Simulation summary

Formula; Symmetry; Functional; Volume [Å³ per atom]; experiment
CrFeGe3; No. 116; DFT-r2SCAN; 15; -
Li2NiMnTi2O8; C2/m; r²SCAN+U; 10; -
NaIrF6; No. 148; DFT-r2SCAN; 14; -
Pt2Si; No. 225; DFT-PBE; 16; Pt2Si (I4/mmm): volume = 15.49 Å³/atom (diffraction)
Zr7Ta3N5; No. 38; DFT-r2SCAN; 15; -
LaGeI; No. 164; DFT-PBE; 36; -
NiP; No. 14; DFT-PBE; 13; NiP (Pbca): volume = 12.72 Å³/atom (diffraction)
Cu4S5; No. 194; DFT-PBE; 17; -